Computed values

Within PET-OMAD-S (machine-learned potential), W3Re in P2/m is found to have a mean atomic volume of 15.4 Å^3/atom.
Within r2SCAN, orthorhombic NbSi8Ta2Ti in No. 21 (2 + 2 superlattice) is found to have a mean atomic volume of 14.4 Å^3/atom.
Within PBE+D3(BJ), trigonal ordered HfSTe0.5Se0.5 in No. 156 (2 + 2 superlattice) is found to have a mean atomic volume of 23.9 Å^3/atom.
Within PET-OMat-S (machine-learned potential), hexagonal C2MoSi in No. 186 is found to have a mean atomic volume of 11.6 Å^3/atom.
Within r2SCAN, trigonal Ag2MgSnY2 in No. 156 (1 + 1 superlattice) is found to have a mean atomic volume of 24.0 Å^3/atom.
Within vdW-DF2, orthorhombic As2LaRh2Y in No. 25 (2 + 2 superlattice) is found to have a mean atomic volume of 23.3 Å^3/atom.
rhombohedral palladium chloride in No. 166 was studied in rev-vdW-DF2, where its mean atomic volume equals 20.8 Å^3/atom. When PdCl2 (Pnnm) is measured, the volume is 23.33 Å³/atom (diffraction).
orthorhombic ordered ZnSe0.5S0.5 in No. 31 was studied in optB88-vdW, where its mean atomic volume equals 22.3 Å^3/atom.